Calculated properties

Si₃GeC₄ [Amm2] by MACE-MPA-0 (machine-learned potential) -> volume 11.5 Å³ per atom
silver gallium sulfide [P3m1], +1.5% strain applied along the [11-20] axis by HISS -> computed band gap 2.03 eV [expt.: unstrained AgGaS2 (I-42d): band gap 2.76 eV (298 K)]
VCuO₃ [Im-3], (111)-plane biaxial strain: -0.8% by DFT-r2SCAN -> reflectance at 589 nm 34.30 %, refractive index at 589 nm 1.500, extinction coefficient at 589 nm 1.698, refractive index at 193 nm 1.554, extinction coefficient at 193 nm 1.161
PdIrNi₄Ge₂ [P-4m2] by SevenNet-l3i5 (machine-learned potential) (remark: without LO-TO splitting) -> top optical phonon 228 cm⁻¹
ZnMg₃O₄ [Cmmm] by PET-OMat-S (machine-learned potential) -> shear modulus (Hill average) 97.23 GPa, Young's modulus (Hill average) 240.4 GPa, Poisson's ratio (Hill average) 0.236, longitudinal speed of sound in a polycrystal 8.098 km/s, transverse speed of sound in a polycrystal 4.760 km/s, elastic Debye temperature 734.4 K
germanium carbide [P3m1], under an applied pressure of 20 GPa by GFN1-xTB (tight binding) -> lowest optical phonon at the zone centre (negative if imaginary) 86.18 cm⁻¹
Bi₂GdO₄Cl [P4/mmm], (001)-plane biaxial strain: -3% by PBE0 -> computed band gap 3.41 eV [expt.: unstrained Bi2GdO4Cl (P4/mmm): band gap 2.34 eV (powder, diffuse reflectance)]
C₄H₇BrINTe₂ [Cc], under an applied pressure of 9 GPa by DFT-HSE06 -> longest distance from I to its first shell of neighbours 2.990 Å, change in volume -34.69 %
PtZn₂O₄ [Imma], Imma configuration, 46% heteroatomic pairs by DFT-HSE06 (remark: doubtful: it includes the strain energy of another functional's geometry) -> energy of formation -0.84 eV per atom
Sn7Ge5C2 [Cm] by PET-MAD-S 1.6 (machine-learned potential) -> lowest optical phonon at the zone centre (negative if imaginary) 38.41 cm⁻¹
Ga₆InP₄Sb₃ [Cm], +1.5% strain applied along the [010] axis by DFT-HSE06 -> computed band gap 0.81 eV
CrMn3Ni2 [Amm2] by rMS-RPBEl -> computed band gap 0.00 eV
kesterite Cu2ZnSiS4 [I-4] by DFT-r2SCAN -> mean electron mass 0.24 electron masses
Zn₄PbS₃Te₂ [I4/mmm] by DFT-r2SCAN -> energy of formation -0.38 eV per atom
NiRb₃O₂ [P4₂/mnm], +0.75% strain applied along the [110] axis by DFT-PBEsol -> volume 23.6 Å³ per atom
CuRh₄Sc₅ [P4/mmm], shear strain of +1.5% between the [100] and [001] directions by DFT-r2SCAN -> density of states within about 0.2 eV of the Fermi level 0.403 states/eV per atom, energy relative to the unstrained cell 0.602 meV/atom, shear stress 0.805 GPa
zirconium triselenide [Cmcm], (010) plane strained biaxially by -3%, remaining dimensions unchanged by GFN1-xTB (tight binding) -> density of states within about 0.2 eV of the Fermi level 0.547 states/eV per atom, energy relative to the unstrained cell 11.57 meV/atom, mean in-plane stress, positive in tension -4.446 GPa
BaRh3Sn2 [P6/mmm] by DFT-PBEsol -> energy of formation -0.55 eV per atom
Ir₂Au₃PtFe₂ [Pmmm] by PBEsol+DMFT -> largest lasting moment of a d shell in the paramagnet 2.779 μB, largest instantaneous moment of a d shell 2.942 μB
Ta5VCo10 [Immm], +3% biaxial strain in the (001) plane by DFT-r2SCAN (remark: doubtful: it relaxed to a cell whose proportions differ from the given one's by over 8%) -> volume 13.4 Å³ per atom
ScKSSe [R3m] by DFT-r2SCAN -> elastic constant C13 26.55 GPa, elastic constant C33 87.79 GPa, elastic constant C44 31.22 GPa, Poisson's ratio (Hill average) 0.235, longitudinal speed of sound in a polycrystal 5.268 km/s, transverse speed of sound in a polycrystal 3.100 km/s
MgCu2-type Ni₂Y by DFT-PBEsol (remark: without LO-TO splitting) -> top optical phonon 265 cm⁻¹
PbSi₄ [Imm2] by TPSS (remark: doubtful: it includes the strain energy of another functional's geometry) -> energy of formation 0.27 eV per atom
EuFCl [P4/nmm] by DFT-PBEsol -> largest spin moment on one atom 6.672 μB
Sn₂SeTe [Pmn2₁] by DFT-HSE06 -> computed smallest direct gap 1.150 eV
Ag₂GeSTe₂ [Cmc2₁] by DFT-PBEsol -> volume 27.0 Å³ per atom
Ga₄Se₃S [Cm], Cm configuration, 50% heteroatomic pairs by HSE06+D3 -> energy relative to the Cm order with 39% unlike pairs -1.584 meV/atom
ZnAg₂GeTe₄ [I-42m] by PET-OMAD-S (machine-learned potential) -> energy of formation -0.09 eV per atom
Al₂SbBi [P-4m2] by DFT (LDA) -> shear modulus (Hill average) 27.54 GPa, Young's modulus (Hill average) 70.01 GPa, elastic constant C11 93.28 GPa, elastic constant C12 21.45 GPa, elastic constant C13 38.32 GPa
Cd₈La₂SrBa₅ [I4/mmm] by r²SCAN+SOC (remark: doubtful: it includes the strain energy of another functional's geometry) -> energy of formation -0.35 eV per atom
La₂Ba₂O₅ [P2₁/c], (001)-plane biaxial strain: -0.75% by DFT-r2SCAN -> longest distance from La to its first shell of neighbours 2.603 Å, strain normal to the (001) plane 0.643 %
W₂ZrC₂ [Immm] by DFT-HSE06 -> energy of formation -0.34 eV per atom